{"compound": "tetragonal K2ZrMoO6", "space_group": "P4/mmm", "system": "pressure: 6 GPa", "method": "PET-OMat-S (machine-learned potential)", "volume [Å³/atom]": 13.1}
{"compound": "trigonal GeSi3O8", "space_group": "P3", "system": "-0.5% (0001) biaxial strain", "method": "rigid-ion Morse (force field)", "volume [Å³/atom]": 17.5}
{"compound": "monoclinic ZrTi3Si3Ge", "space_group": "Pm", "method": "LAK", "remark": "doubtful: it includes the strain energy of another functional's geometry", "formation energy [eV/atom]": -0.69}
{"compound": "AgAlO2", "space_group": "P63/mmc", "system": "+1.5% biaxial strain in the (0001) plane", "method": "DFT (PBEsol)", "volume [Å³/atom]": 11.2, "experimental value": "unstrained AgAlO2 (P63/mmc): volume 11.09 Å³/atom (diffraction)"}
{"compound": "MgLaHg2", "space_group": "Fm-3m", "method": "r2SCAN meta-GGA", "density of states within about 0.2 eV of the Fermi level [states/eV per atom]": 0.439, "mean Fermi velocity [10⁵ m/s]": 7.692}
{"compound": "trigonal In2Ga6Te3Se5", "space_group": "P3m1", "method": "vdW-DF-cx", "volume [Å³/atom]": 28.6}
{"compound": "orthorhombic Cd3Cu5O8", "space_group": "Imm2", "method": "PBE+D3(BJ)", "density of states within about 0.4 eV of the Fermi level [states/eV per atom]": 0.372, "spin polarisation near the Fermi level [%]": 5.61, "largest spin moment on one atom [μB]": 0.285}
{"compound": "monoclinic In2GaAlSb4", "space_group": "Pm", "system": "+0.8% (100) biaxial strain", "method": "DFT (PBEsol)", "volume [Å³/atom]": 31.9}
{"compound": "Ga2PAs", "space_group": "P3m1", "method": "PBE0", "theoretical smallest direct gap [eV]": 2.315, "experimental value": "GaP0.5As0.5 (alloy, F-43m): smallest direct gap 2.04 eV (polycrystal, 1e+17 carriers per cm³, 300 K, electroreflectance)"}
{"compound": "monoclinic SiSn", "space_group": "Cm", "system": "-1.5% (001) biaxial strain", "method": "DFT (PBEsol)", "density of states within about 0.2 eV of the Fermi level [states/eV per atom]": 0.093, "energy relative to the unstrained cell [meV/atom]": 4.320, "mean in-plane stress, positive in tension [GPa]": -1.690}
{"compound": "tetragonal MgZnSnSe4", "space_group": "I-4", "system": "+2.25% shear, axes [001] and [100]", "method": "PET-MAD-S 1.6 (machine-learned potential)", "energy relative to the unstrained cell [meV/atom]": 1.199, "shear stress [GPa]": 0.622}
{"compound": "trigonal CdZnSe2", "space_group": "P3m1", "system": "uniaxial strain ε = +0.5% along [0001]", "method": "DFT (PBEsol)", "electron effective mass [m_e]": 0.07}
{"compound": "orthorhombic Cd5SSe2Te2", "space_group": "Imm2", "method": "DFT (PBEsol)", "formation energy [eV/atom]": -0.48}
{"compound": "rock salt germanium telluride", "method": "SevenNet-l3i5 (machine-learned potential)", "volume [Å³/atom]": 27.2, "experimental value": "volume 26.81 Å³/atom (diffraction)"}
{"compound": "trigonal In2AlAs3", "space_group": "P3m1", "method": "SevenNet-l3i5+D3(BJ) (machine-learned potential)", "bulk modulus [GPa]": 59}
{"compound": "hexagonal silica", "space_group": "P6_322", "system": "+2.4% biaxial strain in (10-10), no Poisson relaxation", "method": "DFT (PBE)", "theoretical smallest direct gap [eV]": 5.330, "experimental value": "unstrained SiO2 (P42/mnm): optical gap 8.75 eV (single crystal, 290 K, optical absorption threshold)"}
{"compound": "trigonal Al5GaP6", "space_group": "P31m", "system": "+1.6% (0001) biaxial strain", "method": "PET-MAD-S 1.6 (machine-learned potential)", "remark": "without LO-TO splitting", "highest zone-center phonon [cm-1]": 420}
{"compound": "trigonal TaWMoP3", "space_group": "P3m1", "method": "WC", "density of states within about 0.2 eV of the Fermi level [states/eV per atom]": 0.442}
{"compound": "Nb3CN2", "space_group": "P-6m2", "system": "-4.5% biaxial strain in the (0001) plane", "method": "r2SCAN meta-GGA", "density of states within about 0.2 eV of the Fermi level [states/eV per atom]": 0.353}
{"compound": "rhombohedral InAlO3", "space_group": "R3c", "system": "+4.5% (11-20) biaxial strain", "method": "DFT (PBEsol)", "strain normal to the (11-20) plane [%]": -3.026}
{"compound": "hexagonal MoSeTe", "space_group": "P-6m2", "system": "+1.2% (0001) biaxial strain", "method": "HSE03", "theoretical smallest direct gap [eV]": 0.656}
{"compound": "NbSiC2", "space_group": "P3m1", "method": "DFT (PBE)", "formation energy [eV/atom]": 0.00}
{"compound": "BaMnPAs", "space_group": "I4/mmm", "system": "-0.8% biaxial strain in the (110) plane", "method": "PET-OMat-S (machine-learned potential)", "energy relative to the unstrained cell [meV/atom]": 1.150, "mean in-plane stress, positive in tension [GPa]": -1.086}
{"compound": "HfTi3Si4", "space_group": "Pmmm", "system": "-1% biaxial strain in the (001) plane", "method": "DFT (PBE)", "lattice constant a [Å]": 3.672, "lattice constant b [Å]": 4.285, "lattice constant c [Å]": 7.720, "density [g/cm³]": 5.938, "mean distance to the nearest neighbour [Å]": 2.644, "shortest distance from Hf to its first shell of neighbours [Å]": 2.714}